- HfTi2NiSi4 (Pm, #6), -1.5% uniaxial strain along [001]: PBEsol distance from Si to its farthest first-shell neighbor 2.783 Å, mean lateral strain ε_lat 0.552 %
- TiNb7N8 (P2/m, #10): PBEsol mean atomic volume 10.4 Å³ per atom
- B2 MnRh: revPBE mean atomic volume 14.3 Å³ per atom [lab value: volume = 14.20 Å³/atom (diffraction)]
- ordered Si0.25Ge0.75O2 (Immm, #71), -1% biaxial strain in the (001) plane: PBEsol+D3 me* 0.29 m₀
- CsNbO3 (cesium metaniobate) (R3m, #160): MACE-MPA-0 (machine-learned potential) mean atomic volume 16.0 Å³ per atom [lab value: CsNbO3 (P21/c): volume = 18.67 Å³/atom (diffraction)]
- Mg2CdZn5O8 (Cm), -1% biaxial strain in the (001) plane: r2SCAN distance from O to its farthest first-shell neighbor 2.207 Å, perpendicular strain ε⊥ along the (001) normal 1.149 %
- YGaN2 (P3m1, #156): SCAN (remark: doubtful: it includes the strain energy of another functional's geometry) enthalpy of formation -0.97 eV atom⁻¹
- GeBiSbTe4 (P2/m, #10), +1% biaxial strain in the (100) plane: PBE distance from Te to its farthest first-shell neighbor 3.385 Å
- CoPtNi2 (P4mm): vdW-DF near-Fermi-level density of states (DOS, window half-width ≈ 0.2 eV) 1.323 states/eV per atom, Fermi-surface average of vF 2.753 10⁵ m/s, spin polarisation of the electronic states near the Fermi level -70.17 %, largest atomic spin magnetic moment 1.757 μB
- delafossite copper indium oxide, -3% biaxial strain in the (0001) plane: PBEsol strain energy 15.72 meV per atom, ⟨σ∥⟩ (tension positive) -6.126 GPa
- Ga2Al3P2As3 (R3m): PET-MAD-S 1.6 (machine-learned potential) enthalpy of formation -0.58 eV atom⁻¹
- Sc5Y2N7 (C2/m, #12): PET-OMAD-S (machine-learned potential) softest optical mode frequency at q = 0 (negative if unstable) 155.4 cm-1
- ordered InP0.75As0.25 (P3m1, #156): PBEsol compression modulus 63 GPa
- Ca3HgCu2O6 (P2/m, #10): SevenNet-0 (machine-learned potential) compression modulus 104 GPa
- Ti8Al2C3N3 (P3m1): PBE mean atomic volume 11.8 Å³ per atom
- HfNb2CN2 (P3m1, #156), +2% biaxial strain in the (11-20) plane, other dimensions held: r2SCAN near-Fermi-level density of states (DOS, window half-width ≈ 0.2 eV) 0.440 states/eV per atom, strain energy 18.27 meV per atom, ⟨σ∥⟩ (tension positive) 12.61 GPa
- Ag4Ga4SSe7 (Pm, #6): rev-vdW-DF2 mean atomic volume 24.3 Å³ per atom
- ordered AlAs0.5Sb0.5 (P3m1, #156), +2% biaxial strain in the (0001) plane: PBEsol perpendicular strain ε⊥ along the (0001) normal -0.942 %
- GePS3 (Pc, #7), on the lattice of SnPS3: r2SCAN mh* (harmonic average over directions) 1.758 m₀
- rock-salt lithium chloride, +3% biaxial strain in the (111) plane: LDA softest optical mode frequency at q = 0 (negative if unstable) 198.6 cm-1, one-third of the trace of the high-frequency dielectric tensor 3.129, zero-frequency electronic refractive index (directional average) 1.769, signed birefringence (nε − nω) -0.003 [lab value: unstrained LiCl (Fm-3m): electronic permittivity = 2.78; unstrained LiCl (NaCl type, Fm-3m): refractive index = 1.662 (at 589 nm, 291 K)]
- Sc2Al3B3N8 (Pm, #6): LAK me* 1.71 m₀
- fluorite calcium difluoride: PW91 mean atomic volume 13.9 Å³ per atom [lab value: volume = 13.59 Å³/atom (diffraction)]
- Bi2CTe (Cm, #8): PBE near-Fermi-level density of states (DOS, window half-width ≈ 0.2 eV) 0.159 states/eV per atom, Fermi-surface average of vF 4.397 10⁵ m/s
- ordered Hf0.25Ti0.75Si (Pm, #6): WC near-Fermi-level density of states (DOS, window half-width ≈ 0.2 eV) 0.287 states/eV per atom
- CdMnS2 (P-3m1, #164): PBEsol (remark: not the ground state) softest optical mode frequency at q = 0 (negative if unstable) 73.68 cm-1
- GaAl2Sb3 (P3m1, #156), +1.2% uniaxial strain along [0001]: r2SCAN computed direct gap Eg,dir 0.736 eV
- LaPd2Sb2 (P4/nmm, #129), +1% biaxial strain in the (100) plane: MACE-MPA-0 (machine-learned potential) mean atomic volume 23.4 Å³ per atom
- Ti3PdSi4 (Pm, #6), -1% biaxial strain in the (001) plane: r2SCAN near-Fermi-level density of states (DOS, window half-width ≈ 0.2 eV) 0.598 states/eV per atom, strain energy 1.616 meV per atom, ⟨σ∥⟩ (tension positive) -1.864 GPa
- LiLa4CuO8 (Cmmm, #65): LDA enthalpy of formation -3.17 eV atom⁻¹
- Mg2CdZnO4 (Pm, #6), +1.12% shear strain between [001] and [010]: PBEsol (remark: doubtful) mh* (harmonic average over directions) 0.736 m₀
- In2GaAlAs4 (Pmm2), +3.6% shear strain between [100] and [001]: HSE06 computed energy gap 0.74 eV
- Ba2LaSbO6 (R-3, #148), +2% biaxial strain in the (0001) plane: PBE0@PBE computed direct gap Eg,dir 6.170 eV